Calculated properties

monoclinic Sr6SSe3Te2 (space group C2/m, No. 12) by HSE06 → theoretical band gap 2.7 eV
ilmenite-type zinc metastannate (space group R-3, No. 148) by r²SCAN+rVV10 → theoretical largest gap near EF 2.200 eV, theoretical ε(lowest unoccupied) − ε(highest occupied) 2.200 eV; vs experimental value: band gap 3.7 eV (powder, optical absorption)
trigonal ordered Cs0.5Na2.5Bi (space group P3m1, No. 156) by LDA → formation energy -0.4 eV/atom
monoclinic Sc3NO3 (space group P21/m, No. 11) by LDA → theoretical largest gap near EF 1.042 eV, theoretical ε(lowest unoccupied) − ε(highest occupied) 1.042 eV
orthorhombic ordered MoS1.5Se0.5 (space group Pmc21, No. 26), neutral Se antisite on the S site (SeS) (site 2 of 3), 24-atom cell, from the pure elements by rVV10 → E_form 0.6 eV
orthorhombic Co2Pt2Cu (space group Imm2, No. 44), (110)-oriented surface, 4.3 Å film by HISS (remark: doubtful: the run may have ended in a false, metastable or unconverged electronic or spin state) → electron work function 5.1 eV
monoclinic UCrO4 (space group P21/c, No. 14) by MS-PBEl (remark: doubtful: it includes the strain energy of another functional's geometry) → formation energy -2.6 eV/atom
hexagonal Y3RhIn2Al3 (space group P-62m, No. 189), (10-10)-oriented surface, 6.2 Å film by LDA (remark: doubtful) → DOS near EF (about ±0.2 eV) 1.040 states/eV per atom
trigonal Hf2VN3 (space group P-3m1, No. 164) by r2SCAN (remark: doubtful) → length of lattice vector a 3.150 Å, lattice parameter c 7.463 Å
tetragonal V4Cr5 (space group I4/mmm, No. 139), (110)-oriented surface, 12.2 Å film by r2SCAN → specific surface energy 3.1 J/m^2
orthorhombic Mg3Au2In (space group Pmc21, No. 26) by HSE06 → DOS near EF (about ±0.4 eV) 0.257 states/eV per atom
orthorhombic Ag7Al (space group Pmmm, No. 47), Pb substituting for Ag (PbAg) (site 3 of 4), 1 in 28 by PBEsol → DOS near EF (about ±0.4 eV) 0.277 states/eV per atom
tetragonal Hf2CN (space group P4/nmm, No. 129), (100)-oriented surface, 4.8 Å film by HSE03+SOC → theoretical band gap 0.0 eV
monoclinic Cu2CdSiS3Te (space group Cm, No. 8), As substituting for S (AsS) (site 1 of 2), 1 in 12 by PBEsol+D3(BJ) (remark: doubtful: it includes the strain energy of another functional's geometry) → substitutional energy 1.8 eV
tetragonal Hf4CoAg (space group P4/mmm, No. 123) by mBEEF → DOS near EF (about ±0.2 eV) 0.565 states/eV per atom, spin polarization ratio near the Fermi energy -0.65 %, maximum site-projected spin moment 1.356 μB
cubic RuCu3Al8 (space group Pm-3m, No. 221), Pd substituting for Cu (PdCu), 1 in 6 by r2SCAN → DOS near EF (about ±0.4 eV) 0.400 states/eV per atom
tetragonal BaPtGe3 (space group I4mm, No. 107), Pd substituting for Pt (PdPt), 1 in 5 by r2SCAN → DOS near EF (about ±0.4 eV) 0.328 states/eV per atom
monoclinic MoVTe4 (space group Cm, No. 8) by rVV10 → formation energy -0.2 eV/atom
In4GaAl3N8 (space group Pm), neutral In vacancy (site 3 of 4), 32-atom cell by N12-SX → theoretical largest gap near EF 0.399 eV, theoretical ε(lowest unoccupied) − ε(highest occupied) 0.315 eV, total spin magnetic moment of the cell 3 μB, maximum site-projected spin moment 0.559 μB
monoclinic MgPbSSe (space group P2/m, No. 10), neutral Pb antisite on the S site (PbS), 32-atom cell, from the pure elements by PET-OMat-S (machine-learned potential) → E_form 3.4 eV
B5As3Sb2 (space group C2), (100) surface, 7.8 Å film by r2SCAN → conduction band minimum below the vacuum level 4.9 eV
Ga3Al2PAs4 (space group Cm), Sb substituting for As (next to 1 Al and 3 Ga), 1 in 12 by r²SCANh → theoretical largest gap near EF 1.920 eV, theoretical ε(lowest unoccupied) − ε(highest occupied) 1.920 eV
FeCo2Ga (space group Fm-3m), Au substituting for Fe, 1 in 8 by TM → DOS near EF (about ±0.4 eV) 0.426 states/eV per atom, spin polarization ratio near the Fermi energy -4.11 %, maximum site-projected spin moment 2.765 μB
L12 Mn3Sb, (111)-oriented surface, 6.5 Å film by PBEsol+DMFT → highest long-lived on-site d-electron moment in the paramagnetic (PM) phase 3.497 μB, largest instantaneous d-electron local moment 3.646 μB